First-principles data

## C15 ZrFe2 (Fd-3m)
HSE06 results
atomic volume: 16 Å^3/atom
measured: volume 14.83 Å³/atom (diffraction)

## tetragonal Ta5Ge3 (#140)
vdW-DF3-opt2 results
atomic volume: 16 Å^3/atom

## orthorhombic SnCu2Tl2S4 (#72)
BEEF-vdW results
atomic volume: 24 Å^3/atom
measured: volume 22.58 Å³/atom (175 K, diffraction)

## CaAlSiN3 (Cc)
PBE results
atomic volume: 12 Å^3/atom

## cubic Al2Co3Si3O12 (#230)
revPBE results
atomic volume: 10 Å^3/atom
measured: volume 9.41 Å³/atom (diffraction)

## 3R-ZrCl2 (#160)
LDA results
atomic volume: 20 Å^3/atom
measured: volume 21.33 Å³/atom (diffraction)

## rock salt EuO
r²SCAN results
atomic volume: 16 Å^3/atom
measured: volume 17.01 Å³/atom (diffraction)

## CsGeB3O7 (Pna21)
vdW-DF3-opt2 results
atomic volume: 14 Å^3/atom
measured: volume 13.69 Å³/atom (293 K, diffraction)

## tetragonal Fe14Y2B (#136)
HSEsol results
atomic volume: 14 Å^3/atom
measured: volume 13.54 Å³/atom (diffraction)

## hexagonal ZnS
B3LYP results
atomic volume: 21 Å^3/atom
measured: volume 19.81 Å³/atom (diffraction)

## LuCd4O(BO3)3 (Cm)
HSEsol results
atomic volume: 11 Å^3/atom
measured: volume 11.77 Å³/atom (293 K, diffraction)

## tetragonal La2O2Te (#139)
LAK results
atomic volume: 23 Å^3/atom
measured: volume 22.26 Å³/atom (diffraction)

## wadeite-type K2Si4O9
PBE results
atomic volume: 12 Å^3/atom
measured: volume 12.00 Å³/atom (diffraction)

## NiB (Cmcm)
vdW-DF2 results
atomic volume: 9 Å^3/atom
measured: volume 8.02 Å³/atom (diffraction)

## argyrodite-type Ag8SiS6 (#33)
vdW-DF3-opt2 results
remark: it relaxed far from the starting structure
atomic volume: 19 Å^3/atom
measured: volume 19.59 Å³/atom (diffraction)

## rhombohedral AlLaO3
optB88-vdW results
atomic volume: 11 Å^3/atom
measured: volume 11.05 Å³/atom (diffraction)